Crystal	Space group	Case	Functional	Remark	Result	measured
cubic AlCa2O6V	Fm-3m	-	AM05	-	hole effective mass (harmonic mean over directions) 1.049 m0	-
orthorhombic Cs2Pd3Se4	Fmmm	-	PBEsol	-	maximum phonon frequency at Γ (simulation cell) 253.9 1/cm	-
tetragonal Li3NaSe2	P-4m2	-	PBEsol	-	elastic-constant Debye temperature TD 315.0 K	-
HfWSe2Te2	P-6m2	-	rVV10	-	heat of formation -0.40 eV per atom	-
orthorhombic AgAuO2	Pmmm	-	rMS-RPBEl	-	computed band gap Eg 0.00 eV	-
monoclinic CN2VZr2	Cm	-	PBEsol	-	density of states within about 0.2 eV of the Fermi energy 0.756 states/eV per atom; G_Hill 99.62 GPa; VRH-averaged elastic modulus E 261.8 GPa; Drude plasma energy ħω_p averaged over directions 2.535 eV; product of resistivity and electron mean free path, averaged over directions 15.58 10⁻¹⁶ Ω m²; Poisson's ratio νH in the Hill approximation 0.314	-
CdGe2O5	C2/c	-	DD-RSH-CAM	-	computed minimum vertical band gap 5.244 eV	-
triclinic P3PbSbSn2Zn	P1	+0.5% biaxial strain in the (100) plane	r2SCAN	-	energy relative to the unstrained structure 0.192 meV per atom; direction-averaged in-plane stress σip (positive for tension) 0.222 GPa	-
Ti3W2Ru	P4/mmm	-	r2SCAN	-	density 11.03 g/cm3; average distance from each atom to its closest neighbor 2.694 Å; a-axis lattice constant 3.102 Å; unit-cell parameter c 9.585 Å; mean distance between the titanium site and the 8 closest atoms 2.714 Å	-
ScGaCO	R-3m	-	MACE-MPA-0 (machine-learned potential)	-	C44 68.80 GPa; Poisson's ratio νH in the Hill approximation 0.296; speed of sound (longitudinal, polycrystalline) 7.617 km/s; transverse wave speed cT in a polycrystalline solid 4.098 km/s; elastic-constant Debye temperature TD 595.1 K	-
monoclinic HgIn2Se3Te	Cm	-	PET-OMAD-S (machine-learned potential)	-	transverse wave speed cT in a polycrystalline solid 1.543 km/s; elastic-constant Debye temperature TD 165.0 K	-
orthorhombic AsCu3S2Se2	Cmm2	-	HSE06	-	heat of formation -0.24 eV per atom	-
tetragonal Ru4TaTi3	P4/mmm	-	PBEsol	-	heat of formation -0.65 eV per atom	-
monoclinic Br5ClPb2Sr	Cm	on the lattice of CaPb2Br5Cl	PBEsol	without LO-TO splitting	top zone-centre optical mode 203 1/cm	-
hexagonal O4SiTi	P63mc	-	PBEsol	-	average electronic part of the relative permittivity 2.595; static refractive index n(0) averaged over directions 1.611; optical anisotropy Δn (ne − no) 0.004	-
Ca4Bi6O13	Amm2	at 15 GPa	DD-r2SCANH	-	computed minimum vertical band gap 3.292 eV	Ca4Bi6O13 (Amm2) at ambient pressure: band gap = 2.82 eV (powder, diffuse reflectance)